DFT results

compound, symmetry, experimental value, method, remark, net spin moment [μB/atom]
LaCrH6, No. 166, -, r2SCAN+rVV10, not the ground state, 0.38
manganese monoboride, No. 63, "saturation moment per atom 0.77 μB (10 K, vibrating-sample magnetometry)", WC, -, 0.79
BaCrF6, No. 225, -, HSE12s, -, 0.25
VCu7, No. 225, -, DFT (PBEsol), -, 0.35